First-principles data

Task: estimate the DFT-PBEsol result for Sb2B3N5 (R3m).
Answer: volume 9.4 Å^3/atom

Task: estimate the optB86b-vdW result for W₄As₃Te₂Br₃ (Pm).
Answer: electronic density of states near the Fermi level (within about 0.4 eV) 0.508 states/eV per atom

Q: What does DFT-PBE give for zinc germanium dinitride (R3̄m) (remark: without LO-TO splitting)?
A: The top zone-centre optical mode is 604 1/cm.
Experimentally, ZnGeN2 (Pna21) has a highest zone-centre phonon of 785.9 cm⁻¹ (single crystal, polarized micro-Raman).

Task: estimate the DFT-r2SCAN result for L10 NiFe (P4/mmm).
Answer: volume 11.1 Å^3/atom
Experimentally, NiFe (P4/mmm) has a volume of 11.49 Å³/atom (diffraction).

Task: estimate the WC result for a freestanding sheet of BiSbGa₂Te₆ (under an in-plane biaxial strain of +6%) (remark: doubtful).
Answer: electron affinity 4.96 eV

Q: What does DFT-PBEsol give for TiGa₃ (Pm3̄m)?
A: The lowest zone-centre optic mode frequency (negative when imaginary) is 146.4 1/cm.

Q: What does DFT-r2SCAN give for PbCdTe2 (R-3m)?
A: The lowest zone-centre optic mode frequency (negative when imaginary) is 37.74 1/cm.

Q: What does DFT-PBE give for ErCoSb₂ (Cmcm)?
A: The volume is 21.8 Å^3/atom.

Task: estimate the HSE06@PBE result for ordered In₀.₇₅Ga₀.₂₅P (P4̄3m) (-1.2% (111) biaxial strain).
Answer: computed minimum direct band gap 1.403 eV
When In0.75Ga0.25P (P63mc) is measured, the band gap is 1.6 eV (nanostructure, 10 K, photoluminescence assigned to band-to-band emission).

Task: estimate the DFT-PBE result for YPtSb (F-43m) (-1% biaxial strain in the (001) plane).
Answer: lowest zone-centre optic mode frequency (negative when imaginary) 125.0 1/cm

Q: What does PBE+D3(BJ) give for diantimony tritelluride (R3̄m) ((0001)-plane biaxial strain: -1.5%, cell clamped out of plane)?
A: The nearest-neighbor distance averaged over all atoms is 3.014 angstrom, the min. Sb–1NN distance is 2.986 angstrom and the maximum first-shell bond length around antimony is 3.125 angstrom.

Q: What does PET-OMat-S (machine-learned potential) give for Sr₃SeTe₂ (P6̄m2)?
A: The bulk modulus B0 is 34 GPa.

Task: estimate the DFT-HSE06 result for ordered CdSe₀.₇₅Te₀.₂₅ (P3m1) ([0001] axis strained uniaxially by +1.5%).
Answer: computed Eg 0.89 eV

Task: estimate the DFT-PBE result for ordered In₀.₁₂₅Al₀.₈₇₅N (P3m1).
Answer: CBM effective mass 0.46 m0

Q: What does TPSS give for Sn₂AsI (R3̄m) (at p = 6 GPa)?
A: The electronic density of states near the Fermi level (within about 0.2 eV) is 0.163 states/eV per atom and the mean Fermi speed is 6.335 10⁵ m/s.

Q: What does DFT-PBE give for In2GaAlSe6 (R3)?
A: The volume is 24.1 Å^3/atom.

Task: estimate the PET-OMat-S (machine-learned potential) result for Au₄PbSiP₄ (Amm2).
Answer: lowest zone-centre optic mode frequency (negative when imaginary) -39.46 1/cm

Task: estimate the DFT-PBEsol result for Y₂AsPO₈ (I4̄2d).
Answer: theoretical density 2.176 g/cm^3, nearest-neighbor distance averaged over all atoms 1.701 angstrom, unit-cell edge length a 8.565 angstrom, cell length c 17.14 angstrom and mean bond length between the Y site and its 4 nearest neighbours 2.091 angstrom

Task: estimate the MACE-MPA-0 (machine-learned potential) result for MgAgZn₂ (Fm3̄m).
Answer: formation energy -0.07 eV/atom

Q: What does DFT-PBEsol give for Pb₂Cd₃S₄Se (Imm2)?
A: The CBM effective mass is 1.18 m0.

Task: estimate the DFT-PBE result for Al3AsSb2 (Cc) (remark: doubtful).
Answer: CBM effective mass 0.34 m0

Q: What does revPBE give for WMo₃SeTe₇ (P3m1) ([112̄0] axis strained uniaxially by +3%)?
A: The computed Eg is 0.30 eV.

Task: estimate the PET-OMat-S (machine-learned potential) result for ideal β-cristobalite germanium(IV) oxide (+1% (110) biaxial strain).
Answer: total energy per atom referenced to zero strain 2.246 meV/atom and avg. in-plane stress (+ = tension) 1.682 GPa

Q: What does RPBE give for HfSeTe (P3̄m1)?
A: The electronic density of states near the Fermi level (within about 0.2 eV) is 0.259 states/eV per atom.

Task: estimate the DFT-PBE result for NaLaHf₂Se₆ (Amm2).
Answer: formation energy -1.30 eV/atom

Task: estimate the DFT-PBEsol result for RuNiSi₄ (R3̄m).
Answer: volume 13.9 Å^3/atom

Task: estimate the DFT-PBEsol result for ordered Al₀.₆₂₅Ga₀.₃₇₅ (C2/m) (remark: doubtful).
Answer: density of states at the Fermi level 0.411 states/eV per atom

Q: What does DFT-r2SCAN give for AuGaTe₂ (R3m) (fixed AuInTe₂ cell) (remark: doubtful)?
A: The electronic density of states near the Fermi level (within about 0.2 eV) is 0.218 states/eV per atom.

Q: What does SevenNet-l3i5 (machine-learned potential) give for SnSi2CGe2 (P3m1)?
A: The volume is 19.6 Å^3/atom.

Q: What does PET-OMAD-S (machine-learned potential) give for GeBiSbSe₄ (I4̄m2) (at p = 8 GPa)?
A: The volume is 23.2 Å^3/atom.

Task: estimate the r2SCANh result for ordered Sn₀.₂Ge₀.₄Si₀.₄ (R3m) (at p = 1 GPa).
Answer: computed Eg 0.55 eV

Q: What does DFT-HSE06 give for ordered KCl₀.₂Br₀.₈ (I4/mmm)?
A: The computed minimum direct band gap is 5.550 eV.